DFT results

O3SZr2 (#25), -1% isotropic strain within the (001) plane by PBE => calculated direct band gap 1.905 eV
rutile germanium(IV) oxide, +1.5% isotropic strain within the (001) plane by GW (G0W0@PBE) => calculated band gap 2.9 eV; vs observed: unstrained GeO2 (rutile, P42/mnm): band gap = 4.6 eV (single crystal, spectroscopic ellipsometry)
S2Se2SnZr (#156), +2% strain along [1-100], no Poisson relaxation by LDA (remark: doubtful: the gap is so narrow that the bands may be inverted) => reciprocal of the direction-averaged inverse hole effective mass 0.491 m_e
A15 trimolybdenum silicide (#223), -3% isotropic strain within the (110) plane by SCAN (remark: doubtful) => near-Fermi-level density of states (DOS, window half-width ≈ 0.2 eV) 0.392 states/eV per atom
MgO6Sn3Zn2 (#99) by rev-vdW-DF2 => crystallographic density D_x 4.841 g/cm³, avg. NN distance r_NN 2.111 Å, unit-cell parameter a 3.925 Å, cell parameter along the c axis 13.52 Å, mean bond length between the Zn site and its 4 nearest neighbours 2.010 Å
Al2EuSb4 (#62) by PBE+U => unit-cell parameter a 9.910 Å, lattice parameter b 4.360 Å, cell parameter along the c axis 19.68 Å
F5Mo2 (#15), fixed Cr2F5 cell by PBEsol (remark: doubtful) => maximum local spin moment 2.009 μ_B
Cd4SSe2Te (#25) by PET-OMAD-S (machine-learned potential) => cell volume per atom 29 Å^3/atom
Br6Mg2Sn, nanosheet, both in-plane lattice constants changed by +0.8% by PET-OMat-S (machine-learned potential) => strain energy 0.630 meV per atom, mean in-plane stress (σ_xx + σ_yy)/2 (negative in compression) 0.261 N/m
tetragonal spinel lithium zinc niobate by SevenNet-l3i5 (machine-learned potential) => cell volume per atom 12 Å^3/atom; vs observed: volume = 11.09 Å³/atom (diffraction)
cadmium silicon diphosphide (CdSiP2) (#160) by PBEsol => crystallographic density D_x 3.912 g/cm³, avg. NN distance r_NN 2.294 Å, unit-cell parameter a 3.905 Å, cell parameter along the c axis 19.52 Å, mean bond length between the Si site and its 4 nearest neighbours 2.349 Å; vs observed: CdSiP2 (chalcopyrite, I-42d): density = 3.97 g/cm³ (pycnometric)
MoO8V3 (#8), at p = 9 GPa by vdW-DF-C09 => cell volume per atom 11 Å^3/atom
GeSi (#156), +1% isotropic strain within the (0001) plane by MACE-MPA-0 (machine-learned potential) => cell volume per atom 22 Å^3/atom
S5Se3Sn4 (#8), Cm atomic arrangement with 54% mixed pairs by PBE+D3(BJ) => E − E(Cm order, 33% unlike pairs) -3.872 meV per atom
BNaNi3 (#191) by PBE => cell volume per atom 12 Å^3/atom
NbTi (#65) by SevenNet-l3i5 (machine-learned potential) => cell volume per atom 18 Å^3/atom
Ge3O8Zr (#13), P2/c atomic arrangement with 50% mixed pairs by PBE => calculated band gap 2.5 eV
Ge5N8Si (#166) by PBE => reciprocal of the direction-averaged inverse hole effective mass 0.781 m_e
AlCo4Fe2Ge (#129) by PET-OMat-S (machine-learned potential) => modulus of rigidity (Hill average) 81.86 GPa, aggregate Young's modulus Y (VRH) 214.5 GPa, elastic modulus C11 327.2 GPa, elastic modulus C12 80.18 GPa, elastic modulus C13 158.3 GPa, elastic modulus C33 248.2 GPa
Al3AsP2 (#156), +0.75% [0001] uniaxial strain by PBE => calculated direct band gap 2.309 eV
Co3Ni2Si10 (#12) by LDA => near-Fermi-level density of states (DOS, window half-width ≈ 0.4 eV) 0.214 states/eV per atom
dirhodium trisulfide (Rh2S3) (#167), at p = 6 GPa by r²SCAN => cell volume per atom 16 Å^3/atom; vs observed: Rh2S3 (Pbcn) at ambient pressure: volume = 15.54 Å³/atom (diffraction)
Be2Zn3S3Se2 (R3m) by PBEsol => enthalpy of formation -0.8 eV atom⁻¹
AsCd2I (#187) by revTPSS (remark: doubtful: it includes the strain energy of another functional's geometry) => enthalpy of formation -0.1 eV atom⁻¹
Na3BiSe3 (P213) by HSE06@PBE => calculated direct band gap 2.647 eV
B2NP (#187) by PBE => electron effective mass m* 0.28 m_e
BInN2 (#156) by PBE (remark: doubtful) => average ε_∞ 8.340, n_avg (long-wavelength limit, mean over directions) 2.888
CoFe2Pd (#47) by EAM (force field) => lowest zone-centre optic mode frequency (negative when imaginary) 109.4 cm⁻¹
FePt2 (#164) by PBE => enthalpy of formation -0.2 eV atom⁻¹
Cd5S3Se3Zn (#156) by PBEsol => elastic modulus C13 41.01 GPa, elastic modulus C33 96.81 GPa, elastic modulus C44 15.12 GPa, isotropic Poisson ratio (VRH) 0.361, polycrystalline longitudinal sound velocity 3.955 km s⁻¹, polycrystalline transverse sound velocity 1.846 km s⁻¹
Al5CuNi3Ru (#99), [100], [001] shear strain component = +2.4% by r²SCAN => avg. NN distance r_NN 2.490 Å, shortest Al nearest-neighbour distance 2.467 Å, longest Al bond length in the first coordination shell 3.021 Å
cadmium pyroantimonate (Cd2Sb2O7) (#12) by r²SCAN => cell volume per atom 16 Å^3/atom